{"formula": "ZnCdGeO4", "sg": "Imma, No. 74", "xc": "DFT (PBEsol)", "K0 [GPa]": 146}
{"formula": "CdSnGeZnO4", "sg": "Pm, No. 6", "xc": "MACE-MPA-0 (machine-learned potential)", "formation energy per atom [eV atom⁻¹]": -1.3}
{"formula": "Zn5SSe3Te", "sg": "R3m", "xc": "DFT (r2SCAN)", "electron band mass [m_e]": 0.14}
{"formula": "WMoO5", "sg": "I4mm, No. 107", "xc": "DFT-LDA", "density of states within about 0.2 eV of the Fermi energy [states/eV per atom]": 0.396}
{"formula": "SnF4", "sg": "I-43m, No. 217", "case": "at 6 GPa", "xc": "PET-OMat-S+D3(BJ) (machine-learned potential)", "volume per atom [A^3/atom]": 12, "experimental value": "SnF4 (I4/mmm) at ambient pressure: volume = 13.01 Å³/atom (diffraction)"}
{"formula": "Cs2Na2MgZnO4", "sg": "C2", "xc": "DFT-LDA", "electron band mass [m_e]": 0.32}
{"formula": "InBr2", "sg": "C2/m, No. 12", "xc": "PBEsol+D4", "theoretical minimum direct energy gap [eV]": 2.074}
{"formula": "RhNb2Si2", "sg": "P4/mbm, No. 127", "xc": "PET-OMat-S (machine-learned potential)", "lowest optical-branch frequency at the BZ center (negative for an imaginary mode) [cm⁻¹]": 122.3}
{"formula": "Na3ScP2O8", "sg": "C2/m", "xc": "SevenNet-0+D3(BJ) (machine-learned potential)", "remark": "without LO-TO splitting", "top zone-centre optical mode [cm⁻¹]": 1136}
{"formula": "chalcopyrite CuAlSe2", "sg": "I-42d", "xc": "PBE0", "theoretical minimum direct energy gap [eV]": 2.954, "experimental value": "band gap = 2.65 eV (chalcopyrite, 110 K)"}
{"formula": "LiInSb", "sg": "P-3m1", "xc": "PET-OMat-S (machine-learned potential)", "lowest optical-branch frequency at the BZ center (negative for an imaginary mode) [cm⁻¹]": 33.43}
{"formula": "ZnSe", "sg": "P63/mmc, No. 194", "xc": "hybrid DFT (HSE06)", "remark": "doubtful", "theoretical band gap [eV]": 0.5, "experimental value": "ZnSe (zincblende, F-43m): band gap = 2.7 eV (298 K)"}
{"formula": "CuTiB", "sg": "Cmcm, No. 63", "case": "-0.75% biaxial strain in the (001) plane", "xc": "r²SCAN+D3(BJ)", "volume per atom [A^3/atom]": 10}
{"formula": "Rb3KCl4F4", "sg": "Amm2, No. 38", "xc": "HLE17", "theoretical band gap [eV]": 3.5}
{"formula": "GaAlIn2N3As", "sg": "Cm, No. 8", "xc": "DFT-LDA", "density of states within about 0.2 eV of the Fermi energy [states/eV per atom]": 0.123}
{"formula": "AcCsF4", "sg": "P4/mmm, No. 123", "case": "+2% uniaxial strain along [001]", "xc": "DFT (r2SCAN)", "volume per atom [A^3/atom]": 21}
{"formula": "CuAgF6", "sg": "P312, No. 149", "case": "+1.2% shear strain between [11-20] and [1-100]", "xc": "PET-OMat-S (machine-learned potential)", "remark": "without LO-TO splitting", "top zone-centre optical mode [cm⁻¹]": 475}
{"formula": "γ-CuBr", "sg": "F-43m, No. 216", "case": "at 1.5 GPa", "xc": "MACE-MPA-0+D3(BJ) (machine-learned potential)", "volume per atom [A^3/atom]": 22, "experimental value": "CuBr (F-43m) at ambient pressure: volume = 23.03 Å³/atom (diffraction)"}
{"formula": "LaTeF", "sg": "C2/m, No. 12", "xc": "CAM-B3LYP+SOC", "volume per atom [A^3/atom]": 29}
{"formula": "SrCaN4", "sg": "C2", "case": "-1% uniaxial strain along [010]", "xc": "DFT (PBEsol)", "density of states within about 0.2 eV of the Fermi energy [states/eV per atom]": 0.424, "strain energy per atom [meV/atom]": 0.227, "uniaxial stress (tension positive) [GPa]": -0.634}
{"formula": "BiKS2", "sg": "R3m, No. 160", "xc": "PBEsol on HSE06 bands + spin-orbit coupling", "isotropically averaged electron mobility μe at 300 K [cm2/V·s]": 56.85, "μn (⊥ c, T = 300 K) [cm2/V·s]": 76.88, "mobility of electrons parallel to the c axis at T = 300 K [cm2/V·s]": 16.79}
{"formula": "PtLiRbF6", "sg": "P312, No. 149", "xc": "DFT (PBEsol)", "volume per atom [A^3/atom]": 17}
{"formula": "IrPbNaH6", "sg": "F-43m, No. 216", "xc": "DFT (PBEsol)", "static εr": 23}
{"formula": "Cd2NiCo", "sg": "P4/mmm, No. 123", "xc": "PBEsol+SOC", "density of states within about 0.2 eV of the Fermi energy [states/eV per atom]": 1.198, "largest local magnetic moment (spin contribution) [Bohr magnetons]": 1.323, "largest orbital moment magnitude on any atom [Bohr magnetons]": 0.128}
{"formula": "VYSe4", "sg": "I41/a, No. 88", "xc": "AM05", "lowest optical-branch frequency at the BZ center (negative for an imaginary mode) [cm⁻¹]": 31.96}
{"formula": "Cd2Ge2P3As", "sg": "C2, No. 5", "xc": "DFT (r2SCAN)", "hole effective mass (harmonic mean over directions) [m_e]": 0.157}
{"formula": "TiN", "sg": "P-62m, No. 189", "case": "on the lattice of TiO", "xc": "DFT (r2SCAN)", "remark": "without LO-TO splitting", "top zone-centre optical mode [cm⁻¹]": 765}
{"formula": "Al2Ga2P3Sb", "sg": "R3m, No. 160", "case": "+4.5% shear strain between [0001] and [1-100]", "xc": "MACE-MPA-0 (machine-learned potential)", "strain energy per atom [meV/atom]": 4.779, "shear stress τ [GPa]": 1.504}
{"formula": "MgSn4SeTe4", "sg": "I4mm", "xc": "hybrid DFT (HSE06)", "volume per atom [A^3/atom]": 30}
{"formula": "Ba2Nb2O7", "sg": "C2/m", "case": "+3% uniaxial strain along [010]", "xc": "DFT (r2SCAN)", "strain energy per atom [meV/atom]": 1.116, "uniaxial stress (tension positive) [GPa]": 0.624}
{"formula": "δ-Ni3Ta", "xc": "hybrid DFT (HSE06)", "volume per atom [A^3/atom]": 12, "experimental value": "volume = 12.22 Å³/atom (diffraction)"}
{"formula": "Ga5As2Sb3", "sg": "I-4m2, No. 119", "xc": "PET-OMAD-S (machine-learned potential)", "volume per atom [A^3/atom]": 26}